Simulation summary

When MoO3 (Pnma) is measured, the formation enthalpy is -744.5 kJ/mol (powder, combustion calorimetry). With r²SCAN+rVV10, we obtain for MoO3 (space group R3c) a formation energy per atom of -2.08 eV per atom.

With r²SCAN+rVV10, we obtain for Bi2O5Te (space group Cm) a lowest optical phonon frequency at Γ of -16 1/cm and a maximum zone-center phonon frequency with LO-TO splitting of 769 1/cm.

In the lab, SnTe (Fm-3m) shows a volume of 31.55 Å³/atom (diffraction). With vdW-DF3-opt2, we obtain for rock salt SnTe a cell volume per atom of 32.1 A^3/atom.

Calculations on TaKB4 (space group P6/mmm) with r2SCAN meta-GGA yield a magnetic moment of 0.00 μB/atom.